First-principles data

[PBE+D3(BJ)] WMoSe4 (P-3m1), P on the Se site (PSe) (site 2 of 4), 1 in 24 (remark: doubtful): total magnetic moment per cell = 0.030 μB, maximum site-projected spin moment = 0.005 μB
[MS2] MgZnO2 (R-3m), Li substituting for Zn, 1 in 8: calculated largest spacing between adjacent energy levels near the Fermi level = 2.666 eV, calculated highest occupied to lowest unoccupied eigenvalue gap = 0.000 eV; vs measured: MgZnO2 (alloy, P63mc): band gap = 4.5 eV (film)
[DFT-PBE] GdScSi2 (Amm2), (010) slab, 6.3 Å film: magnetic moment = 1.98 Bohr magnetons per atom
[SevenNet-l3i5 (machine-learned potential)] MnFeP2 (Pmn21), neutral Mn vacancy, 32-atom cell, from the pure elements: formation enthalpy = 1.35 eV
[DFT-r2SCAN] zinc silicate (Pbam), (010) slab, 9.4 Å film: calculated E_g = 2.63 eV; vs measured: bulk Zn2SiO4 (willemite, R-3): band gap = 5.4 eV
[SevenNet-0 (machine-learned potential)] monoclinic LiYO2, (010) slab, 15.2 Å film: surface energy γ = 1.25 J/m²
[DFT-PBEsol] La2Sb (I4/mmm), Pb on the Sb site (PbSb), 1 in 10: energy of substitution = 1.31 eV
[DFT-PBEsol] austenite (iron), (001) slab, 3.5 Å film (remark: not the ground state; doubtful: it includes the strain energy of another functional's geometry): surface energy γ = 2.80 J/m²; vs measured: Fe (γ, Fm-3m): mean surface energy = 2.15 J/m² (high temperature, near melting point)
[DFT-PBEsol] PtSeTe (P3m1), (11-20) slab, 11.8 Å film: DOS near E_F (about ±0.2 eV) = 0.415 states/eV per atom
[HSE06+D3(BJ)] B3AlP2As2 (Cm), (010) slab, 8.5 Å film: VBM depth below vacuum = 5.55 eV
[PBE+rVV10L] Ga2TeSe (R3m), two-dimensional crystal, 1 layer (remark: doubtful): VBM depth below vacuum = 5.09 eV
[rSCAN] InAl5P6 (P3m1), neutral Al vacancy defect (VAl) (site 1 of 5), 48-atom cell, from the pure elements (remark: doubtful: it includes the strain energy of another functional's geometry): formation enthalpy = 5.06 eV
[DFT-PBE] anti-CdI2-type dititanium oxide (P-3m1), (11-20) slab, 6.0 Å film: DOS near E_F (about ±0.2 eV) = 1.052 states/eV per atom
[r2SCAN+rVV10] α-cadmium sulfate (Pmn21): mean atomic volume = 12.0 Å^3/atom; vs measured: volume = 12.12 Å³/atom (diffraction)
[DFT-PBEsol] anatase TiO2 (I41/amd), (110) surface, 5.3 Å film: surface energy γ = 1.05 J/m²; vs measured: TiO2 (anatase, I41/amd): mean surface energy = 0.74 J/m² (anhydrous surface)
[DFT-PBE] monoclinic HfO2 (P21/c), (010) surface, 10.3 Å film (remark: doubtful: it includes the strain energy of another functional's geometry): surface energy γ = 2.56 J/m²
[BLYP] LaRh3B2 (P6/mmm): DOS near E_F (about ±0.4 eV) = 0.470 states/eV per atom
[DFT-r2SCAN] SrCaOsH6 (F-43m), (110) slab, 10.4 Å film: VBM depth below vacuum = 4.05 eV
[SCAN] Si3C (R-3m), P on the Si site (PSi) (next to 3 C), 4.17% P: DOS near E_F (about ±0.4 eV) = 0.174 states/eV per atom
[DFT-PBE] indium monoselenide (Pnnm), (010) slab, 22.2 Å film: E_vac − E_F = 4.37 eV; vs measured: InSe (R3m): work function = 4.5 eV ((001) face, XPS secondary-electron cutoff)
[DFT-PBEsol] Ti3SiO8 (C222): electron band mass = 0.80 m₀
[DFT-PBEsol] InScO3 (C2/m), (100) surface, 5.7 Å film: EA = 4.20 eV
[DFT-PBEsol] rubidium hydride (I4/mmm), neutral interstitial Rb (Rb_i), under -2% of biaxial strain in the (001) plane, 32-atom cell: calculated largest spacing between adjacent energy levels near the Fermi level = 2.637 eV, calculated highest occupied to lowest unoccupied eigenvalue gap = 0.000 eV; vs measured: undoped RbH (Fm-3m): band gap = 4.91 eV (powder, optical transmission)
[DFT-PBEsol] Pt2Ni3 (C2/m): magnetic moment = 0.53 Bohr magnetons per atom
[PBE+D3(BJ)] 4H-tin disulfide, As on the S site (AsS) (site 2 of 2), 1 in 16: lattice parameter along the a axis = 3.664 Å, cell length c = 11.62 Å, ⟨d_NN⟩ (dopant site, 3-fold coordination) = 2.742 Å, relative variation of the volume per atom = 0.114 %
[DFT-PBE] K2MgZnF6 (Fm-3m), neutral interstitial Cu atom (Cu_i), 30-atom cell (remark: doubtful): calculated largest spacing between adjacent energy levels near the Fermi level = 1.609 eV, calculated highest occupied to lowest unoccupied eigenvalue gap = 0.066 eV
[DFT-HSE06] thortveitite (Sc2Si2O7) (C2/m): calculated largest spacing between adjacent energy levels near the Fermi level = 6.309 eV, calculated highest occupied to lowest unoccupied eigenvalue gap = 6.309 eV
[DFT-PBE] cubic double perovskite Ba2NaOsO6: lattice parameter along the a axis = 8.356 Å; vs measured: a = 8.256 Å (10 K, time-of-flight neutron powder diffraction)
[DFT-PBE] NbMo (Cmmm), (100) slab, 8.1 Å film: surface energy γ = 2.97 J/m²
[DFT (LDA)] Zn2SeTe (P3m1), (11-20) surface, 6.3 Å film: VBM depth below vacuum = 5.87 eV
[LAK] Mg3Cd3Se4S2 (Cm): mean atomic volume = 27.1 Å^3/atom
[DFT-r2SCAN] CdMnTe2 (P312) (remark: not the ground state): magnetic moment = 1.25 Bohr magnetons per atom